Task: estimate the r²SCAN result for NbPd2 (space group Immm).
Answer: volume 15.6 Å³ per atom

Q: What does GGA-PBEsol give for Ta3Ag2 (space group I4/mmm)?
A: The volume is 17.2 Å³ per atom.

Task: estimate the HSE result for In8Bi2AsP3 (space group Pm).
Answer: volume 25.2 Å³ per atom

Task: estimate the PET-OMat-S (machine-learned potential) result for Cr3Co4Si (space group I4/mmm).
Answer: volume 11.4 Å³ per atom

Q: What does PET-OMat-S (machine-learned potential) give for YScAlIn3Te6 (space group C2) (C2 chemical order, 53% hetero-pairs)?
A: The volume is 31.3 Å³ per atom.

Q: What does MACE-MPA-0 (machine-learned potential) give for Sr2HfSnO6 (space group Fm-3m) (P = 10 GPa)?
A: The volume is 13.2 Å³ per atom.

Q: What does rigid-ion Morse (force field) give for monoclinic Sc2O3 (P = 3 GPa)?
A: The volume is 11.4 Å³ per atom.
In the lab, Sc2O3 (Ia-3) at ambient pressure shows a volume of 11.80 Å³/atom (diffraction).

Q: What does r²SCAN give for MoPt4Ni3 (space group I4/mmm) (P = 4.5 GPa)?
A: The volume is 13.3 Å³ per atom.

Task: estimate the r²SCAN result for Ag2GeS2Te (space group Imm2).
Answer: volume 25.2 Å³ per atom

Q: What does MACE-MPA-0 (machine-learned potential) give for Ba4YSbO8 (space group Cmmm)?
A: The volume is 17.7 Å³ per atom.

Q: What does r²SCAN give for TiMo3 (space group Fm-3m) (+1% biaxial strain parallel to (111))?
A: The volume is 15.7 Å³ per atom.

Task: estimate the GGA-PBEsol result for SrMg5Pb2O (space group Cm).
Answer: volume 22.1 Å³ per atom

Q: What does HSE06+D3 give for S (space group Cmcm) (P = 3 GPa)?
A: The volume is 21.2 Å³ per atom.
In experiments on S (Fddd) at ambient pressure, the volume is 25.52 Å³/atom (diffraction).

Q: What does PET-MAD-S 1.6 (machine-learned potential) give for Al5P2As3 (space group I-4m2) (P = 4 GPa)?
A: The volume is 20.9 Å³ per atom.

Q: What does r²SCAN give for LaYTa2O8 (space group C2) (+1% biaxial strain parallel to (001))?
A: The volume is 13.2 Å³ per atom.

Q: What does r²SCAN+D3(BJ) give for HfZr3STe7 (space group P3m1) (-1.6% biaxial strain parallel to (0001))?
A: The volume is 29.1 Å³ per atom.

Task: estimate the GGA-PBEsol result for RhCoZnAl (space group F-43m).
Answer: volume 12.3 Å³ per atom

Q: What does MEAM (force field) give for FePd7 (space group Fm-3m) (+0.75% biaxial strain parallel to (110))?
A: The volume is 14.6 Å³ per atom.

Q: What does GGA-PBEsol give for Hf2ZrVO8 (space group Pmm2)?
A: The volume is 19.3 Å³ per atom.

Task: estimate the r²SCAN result for CsCoC4O4 (space group I-4).
Answer: volume 18.4 Å³ per atom

Task: estimate the PET-MAD-S 1.6 (machine-learned potential) result for MgTe (space group F-43m).
Answer: volume 33.7 Å³ per atom
As measured, MgTe (P63mc) has a volume of 33.00 Å³/atom (diffraction).

Q: What does HSE give for AuCd2GaS4 (space group I-42m)?
A: The volume is 23.4 Å³ per atom.

Task: estimate the r²SCAN result for NaLi2CrO4 (space group I-42m).
Answer: volume 11.2 Å³ per atom

Task: estimate the PET-MAD-S 1.6 (machine-learned potential) result for Ti3MoAl2 (space group Cmmm).
Answer: volume 16.0 Å³ per atom

Task: estimate the GGA-PBEsol result for MnPt5Co6 (space group Cmmm).
Answer: volume 12.7 Å³ per atom

Task: estimate the r²SCAN result for Ba4Ag8SnBiAs6 (space group I-42m).
Answer: volume 24.5 Å³ per atom

Task: estimate the GGA-PBEsol result for CdHg3S4 (space group P-43m).
Answer: volume 25.3 Å³ per atom

Q: What does r²SCAN give for Co3Ni2AgSb6 (space group R-3)?
A: The volume is 17.8 Å³ per atom.

Task: estimate the SevenNet-0 (machine-learned potential) result for wolframite-type MgWO4 (+0.5% biaxial strain parallel to (001)).
Answer: volume 11.6 Å³ per atom
Experimentally, unstrained MgWO4 (P2/c) has a volume of 11.00 Å³/atom (diffraction).

Task: estimate the LDA result for α-Fe (+1% biaxial strain parallel to (110)).
Answer: volume 10.6 Å³ per atom
As measured, unstrained Fe (Im-3m) has a volume of 11.73 Å³/atom (diffraction).

Q: What does r²SCAN give for InGaSe2 (space group P42/m)?
A: The volume is 37.3 Å³ per atom.

Task: estimate the r²SCAN result for TiMnPd6 (space group P4/mmm).
Answer: volume 14.8 Å³ per atom